Simulation summary

We ran WC on Ag$_{2}$AlGaPd$_{4}$ (Pmmm, orthorhombic) ((2+2) SL) and found that its D(E) averaged from about 0.4 eV below to about 0.4 eV above E$_{F}$ is 0.297 states/eV per atom. When NY$_{2}$ (P6$_{3}$mc, hexagonal) is calculated with mTASK, the D(E) averaged from about 0.4 eV below to about 0.4 eV above E$_{F}$ is 0.594 states/eV per atom. We ran GGA-PBEsol on CNb$_{2}$ (P$\bar{3}$m1, trigonal) and found that its computed energy gap is 0.00 eV. As measured, NbC0.5 (alloy, orthorhombic) has a band gap of 0 eV (a metal, no gap). When CMgY$_{3}$ (Pm$\bar{3}$m, cubic) is calculated with r²SCAN, the formation energy from the elements is -0.33 eV per atom. We ran SevenNet-0 (machine-learned potential) on C$_{6}$Cr$_{2}$HfTa$_{2}$Zr (Pmn2$_{1}$, orthorhombic) ((2+2) SL) (remark: not the ground state) and found that its Hill shear modulus is 118.0 GPa, its polycrystalline Young's modulus (Hill) is 306.7 GPa, its Poisson's ratio (Hill) is 0.299, its v$_{L}$ (polycrystal) is 6.396 km/s, its transverse sound velocity v$_{t}$ of the polycrystalline aggregate is 3.423 km/s and its Debye temperature Θ$_{D}$ from the average sound velocity is 510.3 K. We ran r²SCAN on Co$_{2}$Mn (Fd$\bar{3}$m, cubic) and found that its formation energy from the elements is -0.12 eV per atom. We ran rMS-RPBEl on VFeNiPt (P4/mmm) (1 + 1 superlattice) (remark: doubtful: it includes the strain energy of another functional's geometry) and found that its formation energy from the elements is -0.34 eV per atom. When B$_{2}$Nb (R$\bar{3}$m, rhombohedral) is calculated with GGA-PBEsol, the formation energy from the elements is -0.69 eV per atom. Experiment gives B2Nb (P6/mmm) a formation enthalpy of -255.9 kJ/mol (298 K, fluorine bomb calorimetry). When AsGa$_{3}$P$_{2}$ (I$\bar{4}$m2, tetragonal) is calculated with r²SCAN, the harmonic average of the effective mass of holes over crystal directions is 0.194 m_0. We ran PET-MAD-S 1.6+D3(BJ) (machine-learned potential) on AsRbZn (P6$_{3}$/mmc, hexagonal) and found that its Hill shear modulus is 26.13 GPa, its polycrystalline Young's modulus (Hill) is 63.28 GPa, its C$_{11}$ is 101.4 GPa, its C$_{12}$ is 26.94 GPa, its C$_{13}$ is 11.25 GPa and its C$_{33}$ is 50.54 GPa. We ran EAM (force field) on Ag$_{3}$Ti (Pmmn, orthorhombic) and found that its Hill shear modulus is 32.30 GPa, its polycrystalline Young's modulus (Hill) is 88.24 GPa, its largest normal-mode wavenumber at the simulation cell's Brillouin-zone center is 213.8 cm^-1, its Poisson's ratio (Hill) is 0.366, its v$_{L}$ (polycrystal) is 4.148 km/s and its transverse sound velocity v$_{t}$ of the polycrystalline aggregate is 1.907 km/s. We ran r²SCAN on AgBrGa$_{2}$S$_{3}$ (Cm, monoclinic) and found that its formation energy from the elements is -0.76 eV per atom. We ran r²SCAN on V3Mo3Si2 (R32) (1 + 1 superlattice) and found that its computed energy gap is 0.00 eV. When BrCeSe (P4/nmm, tetragonal) is calculated with SevenNet-l3i5 (machine-learned potential), the C$_{44}$ is 24.17 GPa, the largest normal-mode wavenumber at the simulation cell's Brillouin-zone center is 181.6 cm^-1, the Poisson's ratio (Hill) is 0.303, the v$_{L}$ (polycrystal) is 3.753 km/s, the transverse sound velocity v$_{t}$ of the polycrystalline aggregate is 1.995 km/s and the Debye temperature Θ$_{D}$ from the average sound velocity is 221.7 K. We ran r²SCAN on ZrScAl (P3m1) (2 + 2 superlattice) and found that its density is 4.332 g/cm3, its average nearest-neighbor distance is 2.862 Å, its length of lattice vector a is 4.894 Å, its unit-cell parameter c is 6.030 Å, its average nearest-neighbor distance around Sc (CN = 11) is 3.121 Å and its average nearest-neighbor distance around Zr (CN = 11) is 3.105 Å. We ran GGA-PBEsol on MoO$_{3}$ (P6$_{3}$, hexagonal) and found that its computed energy gap is 2.14 eV. In the lab, MoO3 (orthorhombic alpha-MoO3, Pnma) shows a band gap of 3.2 eV. We ran HSE on BiCsS$_{2}$ (R3m, rhombohedral) and found that its harmonic average of the effective mass of holes over crystal directions is 1.520 m_0. We ran PET-OMat-S (machine-learned potential) on VNi3 (Pmmn) and found that its volume is 11.2 Å³ per atom. Experiment gives VNi3 (I4/mmm) a volume of 11.31 Å³/atom (diffraction). When chalcopyrite As$_{2}$SnZn is calculated with SCAN (remark: doubtful: it includes the strain energy of another functional's geometry), the formation energy from the elements is -0.20 eV per atom. Measurements on it find a formation enthalpy of -58.6 kJ/mol. We ran r²SCAN on MoPdPt (Cmme, orthorhombic) ((2+2) SL) and found that its density is 14.59 g/cm3, its average nearest-neighbor distance is 2.730 Å, its length of lattice vector a is 3.897 Å, its lattice parameter b is 11.92 Å, its unit-cell parameter c is 7.786 Å and its average nearest-neighbor distance around Pd (CN = 12) is 2.786 Å. When AuGa$_{2}$PdZr$_{2}$ (P$\bar{6}$m2, hexagonal) ((1+1) SL) is calculated with HSE, the formation energy from the elements is -0.74 eV per atom. We ran mBEEF on Cu$_{5}$In (P$\bar{6}$2m, hexagonal) and found that its D(E) averaged from about 0.4 eV below to about 0.4 eV above E$_{F}$ is 0.285 states/eV per atom. We ran DFT-LDA on Al$_{2}$CNi$_{4}$Ru$_{2}$ (P4/mmm, tetragonal) and found that its computed energy gap is 0.00 eV. When BiO$_{3}$Y (P$\bar{3}$m1, trigonal) ((2+2) SL) is calculated with HSE, the Hill shear modulus is 36.04 GPa, the polycrystalline Young's modulus (Hill) is 99.67 GPa, the C$_{11}$ is 219.8 GPa, the C$_{12}$ is 141.0 GPa, the C$_{13}$ is 102.0 GPa and the C$_{33}$ is 171.9 GPa.